Simulation summary

With Boltzmann equation in the hybrid HSE06, we obtain for monticellite (calcium magnesium orthosilicate) in Pnma (temperature: 300) a direction-averaged lattice thermal conductivity κ_lat at 300 K from the HSE06 phonon BTE of 5.94 W/m·K, a lattice thermal conductivity along the least conductive direction at 300 K (BTE, HSE06) of 4.44 W/m·K, a HSE06 Boltzmann-transport lattice thermal conductivity anisotropy (highest/lowest direction) at 300 K of 1.51, a HSE06-BTE average phonon linewidth normalized by frequency at 300 K of 1.74 % and a relative coherence contribution to the lattice thermal conductivity at 300 K (BTE, HSE06) of 7.38 %. When CaMgSiO4 (Pnma) is measured, the thermal conductivity is 3.31 W/(m K) (polycrystal, 98.3% dense, 308 K, steady state on a machined disk).

Calculations on O2Sc2Se in P63/mmc with HSE06 yield an a-axis lattice thermal conductivity at 300 K (BTE, HSE06) of 13.00 W/m·K, a phononic thermal conductivity κph parallel to the crystallographic b axis at 300 K from the BTE at the HSE06 level of 13.00 W/m·K, a lattice thermal conductivity along the c axis at 300 K (BTE, HSE06) of 12.41 W/m·K, a phonon mean-free-path at a normalised accumulated thermal conductivity of 0.5 at 300 K (Peierls–Boltzmann equation, HSE06) of 25.5 nm, a HSE06-BTE average κ_lat at 300 K with no isotope scattering of 13.22 W/m·K and a fraction of the scattering of heat-carrying phonons arising from four-phonon (4ph) processes in an HSE06 Boltzmann transport calculation at 300 K of 4.2 %.

Calculations on Be2MgTe3 in Cc with r2SCANh yield a calculated bandgap energy of 2.9 eV.

With G0W0 with spin-orbit coupling, we obtain for aluminum niobate in P2/c a calculated bandgap energy of 5.3 eV.